Simulation summary

| formula | symmetry | case | functional | volume per atom [A^3/atom] | observed |
|---|---|---|---|---|---|
| Hf₂S₇SeSn₂ | #8 | biaxial ε_∥ = +1%, (001) plane | SevenNet-0 (machine-learned potential) | 24.5 | - |
| Ba₂O₆SnZr | #123 | 8 GPa, initial space group Amm2 | rigid-ion Morse (force field) | 13.8 | - |
| fluorite-type NiSi₂ | - | biaxial ε_∥ = -1.5%, (111) plane | r2SCAN | 12.7 | unstrained NiSi2 (Fm-3m): volume 13.17 Å³/atom (diffraction) |
| O₂PbTeTi | #99 | - | SevenNet-l3i5 (machine-learned potential) | 20.1 | - |
| WMoSe4 | P-6m2 | -0.75% uniaxial strain along [0001] | LDA | 19.3 | - |
| Al₂AsP | #160 | biaxial ε_∥ = +1.2%, (0001) plane | GFN1-xTB (tight binding) | 21.8 | - |
| O₂Ru | #136 | biaxial ε_∥ = +1.2%, (001) plane | PBEsol | 10.4 | unstrained O2Ru (P42/mnm): volume 10.46 Å³/atom (diffraction) |
| HgMgSe₂ | #6 | biaxial ε_∥ = -0.5%, (001) plane | PBEsol | 27.4 | - |
| Fe₄MnNb | #187 | - | PBEsol | 12.1 | - |
| NiPd₂PtSi₄ | #99 | biaxial ε_∥ = -2.4%, (001) plane | PBEsol | 13.1 | - |
| HgTe₄Zn₃ | #38 | Imm2 atomic arrangement | PBEsol | 29.5 | - |
| GeO₈Si₃ | #5 | - | MACE-MPA-0 (machine-learned potential) | 15.7 | - |
| NiAl3 | R-3m | -1.5% biaxial strain in the (0001) plane | CHGNet 0.3.0 (machine-learned potential) | 14.2 | - |
| BaFeF4 | Cmc21 | spins ferromagnetic | WC | 14.9 | BaFeF4 (Cmc21): volume 15.33 Å³/atom (diffraction) |
| Cd2SSe | P-4m2 | +1.5% biaxial strain in the (110) plane | PBE | 28.1 | - |
| anatase O₂Ti | #141 | biaxial ε_∥ = -1%, (110) plane | Buckingham (force field) | 11.2 | unstrained O2Ti (I41/amd): volume 11.35 Å³/atom (298 K, diffraction) |